DFT results

We ran PW91 on FeCoPtNi (space group Pmmm, No. 47) (under biaxial strain of -0.8% in the (001) plane) and found that its average volume per atom is 12.4 Å^3/atom.
We ran PET-OMat-S (machine-learned potential) on TiGe (space group P63/mmc, No. 194) and found that its average volume per atom is 21.8 Å^3/atom.
We ran DFT-PBE on Al2PCl (space group R-3m, No. 166) and found that its average volume per atom is 19.8 Å^3/atom.
We ran PET-OMAD-S (machine-learned potential) on antifluorite lithium oxide and found that its average volume per atom is 8.0 Å^3/atom. Measurements on Li2O (Fm-3m) find a volume of 8.19 Å³/atom (diffraction).